First-principles data

B4P3N (P-43m) was studied in PBE+D3 (remark: without LO-TO splitting), where its highest-frequency Γ mode without LO–TO splitting equals 872 1/cm.

Within GGA-PBE, Sn2CTe6 (C222) is found to have a mass density of 4.178 g/cc, a mean nearest-neighbor separation of 2.496 Å, an a-axis length of 7.177 Å, a lattice parameter b of 14.41 Å, a length of lattice vector c of 7.802 Å and an average Te-site bond length (first coordination sphere) of 2.530 Å.

Within LDA, NaBaCeBiO6 (F-43m) (remark: doubtful: it includes the strain energy of another functional's geometry) is found to have a heat of formation of -2.5 eV atom⁻¹.

Within GGA-PBEsol, ZrPt3Si3Ge (Pm) (-1% biaxial strain in the (001) plane) is found to have a density of states within about 0.2 eV of the Fermi energy of 0.463 states/eV per atom, an E_strain of 1.978 meV per atom and a mean biaxial stress (tension positive) of -1.948 GPa.

A nanosheet of zirconium diselenide (ZrSe2) was studied in r²SCAN, where its electron affinity (EA) equals 5.1 eV.

Within PET-OMat-S (machine-learned potential), Ca2Ge (Fm-3m) is found to have an average volume per atom of 31 Å³/atom. In the lab, Ca2Ge (P63mc) shows a volume of 31.39 Å³/atom (diffraction).

Within LDA, HfTiTa2Nb2C6 (P3m1) (+1.2% uniaxial strain along [0001]) is found to have an average volume per atom of 11 Å³/atom.

HfZrCN (P4/mmm) was studied in r²SCAN, where its ΘD (elastic) equals 630.3 K.

Within rVV10, MnBN2 (P-6m2) is found to have an electronic DOS g(EF) of 0.175 states/eV per atom and an average vF of 0.799 10⁵ m/s.

Within GGA-PBEsol, KNCO (R3m) is found to have a conduction-band effective mass of 0.67 m_e.

Within PBE+D3(BJ), ordered Mg0.5Hg0.5Br2 (P-4m2) (remark: doubtful) is found to have an a-axis length of 4.096 Å and a length of lattice vector c of 11.52 Å.

Within MS2, a nanosheet of titanium tribromide (TiBr3) (under an in-plane biaxial strain of +0.75%) is found to have a magnetic moment of 0.2 μB per atom.